Simulation summary

formula, space group, case, theory, remark, result, lab value
Mg14SnSb, Amm2, -1.2% biaxial strain in the (001) plane, DFT-PBEsol, -, lattice constant a 9.962 Å; lattice constant b 6.713 Å; lattice constant c 10.71 Å; density 2.693 g/cm³; mean distance to the nearest neighbour 3.092 Å; shortest distance from Sn to its first shell of neighbours 3.098 Å, -
tetragonal Mn2FeCo, "P4/mmm, no. 123", [001] axis strained uniaxially by +1%, MACE-MPA-0 (machine-learned potential), -, "energy relative to the unstrained cell 0.468 meV/atom; uniaxial stress, positive in tension 1.224 GPa", -
WC-type NbN, P-6m2, -, WC, doubtful: it includes the strain energy of another functional's geometry, formation energy -1.55 eV per atom, NbN (phase not stated): formation enthalpy = -56.2 kcal/mol (298 K)
rhombohedral AgAu3O2, "R-3m, no. 166", -0.75% equibiaxial strain in (0001), revPBE, -, computed smallest direct gap 1.052 eV, -
hexagonal close-packed Al, -, +0.5% equibiaxial strain in (0001), PET-OMat-S (machine-learned potential), -, volume 16.6 Å³ per atom, unstrained Al (Fm-3m): volume = 16.41 Å³/atom (diffraction)
monoclinic Th3B2C3, "P2/m, no. 10", [001] axis strained uniaxially by +1%, DFT-r2SCAN, -, "density of states within about 0.2 eV of the Fermi level 0.310 states/eV per atom; energy relative to the unstrained cell 1.667 meV/atom; uniaxial stress, positive in tension 3.249 GPa", -
rhombohedral CuYOS, "R3m, no. 160", -, optB88-vdW, doubtful, hole mass (harmonic mean over directions) 0.366 m_e, -
hexagonal Co6PtNi, "P-6m2, no. 187", [11-20] axis strained uniaxially by +2%, DFT-PBEsol, -, lattice constant a 5.027 Å; lattice constant c 4.015 Å; density 11.32 g/cm³; mean distance to the nearest neighbour 2.445 Å; shortest distance from Ni to its first shell of neighbours 2.485 Å; longest distance from Ni to its first shell of neighbours 2.566 Å, -
rhombohedral CdHg4SeTe4, "R-3m, no. 166", -, PBEsol+SOC, doubtful, density of states within about 0.2 eV of the Fermi level 0.525 states/eV per atom, -
NbTi3Si4, Pmmm, -, DFT-PBEsol, -, density of states within about 0.2 eV of the Fermi level 0.592 states/eV per atom, -
orthorhombic Ge2SiC, "Pmm2, no. 25", [010] axis strained uniaxially by +2%, WC, without LO-TO splitting, highest zone-center phonon 764 cm⁻¹, -
rhombohedral Mg2SnGeO6, "R3, no. 146", "[1-100], [0001] shear strain component = +4.5%", HSE06@PBE, -, computed smallest direct gap 5.257 eV, -